Computed values

| Crystal | Symmetry | Functional | Cell volume per atom [Å³ per atom] | measured |
|---|---|---|---|---|
| trigonal Zr3HfSe8 | #164 | PBE+D3(BJ) | 24.3 | - |
| orthorhombic Al3Ni4CoSi2 | #38 | DFT-PBEsol | 11.2 | - |
| B20 RhSi | - | DFT-PBE | 13.1 | RhSi (P21/c): volume 13.04 Å³/atom (diffraction) |
| orthorhombic TiLaSi2 | #26 | DFT-PBE | 21.3 | - |
| ScInAlN3 | Cc | DFT (r2SCAN) | 13.2 | - |
| alpha-PbCsI3 | #221 | PET-OMAD-S+D3(BJ) (machine-learned potential) | 46.4 | PbCsI3 (Pnma): volume 44.39 Å³/atom (293 K, diffraction) |
| hexagonal SnMgNa2 | #194 | PET-OMAD-S (machine-learned potential) | 27.2 | volume 27.85 Å³/atom (293 K, diffraction) |
| cubic Cd2H3F | #224 | PET-MAD-S 1.6 (machine-learned potential) | 11.7 | - |